rock-salt BiPu, Y_Pu center, substituted fraction x = 1/16
functional: PBEsol
density of states within about 0.4 eV of the Fermi energy: 3.616 states/eV per atom
electron spin polarization in an energy window around E_F: 92.56 %
total magnetization of the cell: 76.22 Bohr magnetons
largest atomic spin magnetic moment: 4.968 Bohr magnetons

Ca5MnP4 (space group Cm), (010) surface, 8.1 Å film
functional: PBEsol
remark: not the ground state
surface energy σ: 1.1 J/m²

tetragonal Al₃Co₂Ti (space group #123)
functional: MACE-MPA-0 (machine-learned potential)
lowest zone-center optical phonon frequency (negative if imaginary): 141.6 1/cm

tetragonal Al₅AuRu₄ (space group #123), (110) slab, 8.6 Å slab
functional: r2SCAN
work function φ: 4.8 eV

CaIrO3 (space group Pnma)
functional: HSE06
calculated band gap: 0.0 eV
experiment: CaIrO3 (post-perovskite, Cmcm): band gap = 0.34 eV (resistivity)

trigonal Ga₃Ni₉BC₂ (space group #164)
functional: PET-OMat-S (machine-learned potential)
remark: doubtful: the cell and its end members may not have kept one structure
ΔE_mix vs. Pm-3m Ni₃GaC and Pm-3m Ni₃GaB: 1.058 meV atom⁻¹

trigonal Cu₄Ca₃Sr (space group #156), (11-20) slab, 6.2 Å slab
functional: r2SCAN
surface energy σ: 0.8 J/m²

Al3As2Sb (space group Pm), neutral As vacancy (site 3 of 4), 48-atom cell
functional: r2SCAN
total magnetization of the cell: 1 Bohr magnetons
largest atomic spin magnetic moment: 0.182 Bohr magnetons

tetragonal PbLa (space group #141), (001) slab, 22.1 Å slab
functional: LDA
remark: doubtful: it includes the strain energy of another functional's geometry
surface energy σ: 0.7 J/m²

orthorhombic ZnCaBaSb₂ (space group #36), neutral V_Sb center (8-fold site), pure-element reservoirs, 30-atom supercell
functional: r²SCAN+SOC
remark: doubtful: it includes the strain energy of another functional's geometry
formation enthalpy: 3.2 eV

tetragonal RuK₂Cl₄Br₂ (space group #139), (100) slab, 10.4 Å slab
functional: vdW-DF-C09
remark: doubtful: it includes the strain energy of another functional's geometry
surface energy σ: 0.3 J/m²

12H polytype of CdI₂ (space group #164), sheet, 3 monolayers
functional: vdW-DF-cx
VBM depth below vacuum: 6.4 eV

Al5PSb4 (space group I-4), (100) surface, 19.0 Å film
functional: HSE06
calculated E_g (direct): 0.923 eV

tetragonal Pd₄Te (space group #114), (001) slab, 14.4 Å slab
functional: PBEsol
surface energy σ: 1.3 J/m²

rhombohedral NiPtHf₂Si₂ (space group #160), Ag_Pt center, substituted fraction x = 1/4
functional: HSE06
calculated largest gap near E_F: 0.843 eV
calculated energy gap between occupied and unoccupied states: 0.000 eV

orthorhombic CuBa₂O₃ (space group #71), Re_Cu center, substituted fraction x = 1/5
functional: r2SCAN
remark: doubtful
substitution energy: -0.9 eV

rhombohedral ZnCd₄S₄Te (space group #160), (11-20) slab, 8.3 Å slab
functional: HSE06
⟨d_NN⟩: 2.463 Å
distance between the top and bottom atomic planes of the slab: 7.703 Å
shortest interatomic distance: 2.269 Å

As2Se3 (space group C2/m)
functional: r²SCAN+rVV10
calculated band gap: 0.8 eV
experiment: As2Se3 (amorphous): optical gap = 1.76 eV (Tauc plot)

orthorhombic SnNiSb (space group #31), Pd_Ni center, substituted fraction x = 1/8
functional: PBEsol
density of states within about 0.4 eV of the Fermi energy: 0.364 states/eV per atom

Y2SiMoO8 (space group C2), neutral Y vacancy (site 1 of 2), 24-atom cell, from the pure elements
functional: PBEsol
remark: doubtful: it relaxed to a cell whose proportions differ from the given one's by over 8%
formation enthalpy: 13.7 eV

tetragonal Ni₅FeP (space group #123)
functional: PBEsol
net magnetic moment μ: 0.7 Bohr magnetons per atom

orthorhombic GaIn₃As₄ (space group #38), Ge_Ga center, substituted fraction x = 1/4
functional: r²SCAN+D3(BJ)-ATM
remark: doubtful
substitution energy: 1.3 eV

CsAuSe3 (space group C2/c), (110) surface, 11.0 Å film
functional: r2SCAN
surface energy σ: 0.2 J/m²

trigonal Y₂Cu₂GeSn (space group #156), neutral V_Cu center (7-fold site), 24-atom host supercell
functional: PBEsol
density of states within about 0.4 eV of the Fermi energy: 0.304 states/eV per atom